Computed values

SnZnO2 (P4mm) / r2SCAN+rVV10 / calculated band gap 1.77 eV
cubic MgAgSb (F-43m, No. 216) / r2SCAN / calculated band gap 0.00 eV; vs expt.: MgAgSb (I-4c2): band gap = 0.16 eV (estimate from experiment)
trigonal AlBNP (P3m1, No. 156), on the lattice of AlBNAs / r2SCAN / calculated band gap 0.00 eV
orthorhombic Co4NiSi10 (Immm, No. 71), at 2 GPa / LDA / calculated band gap 0.00 eV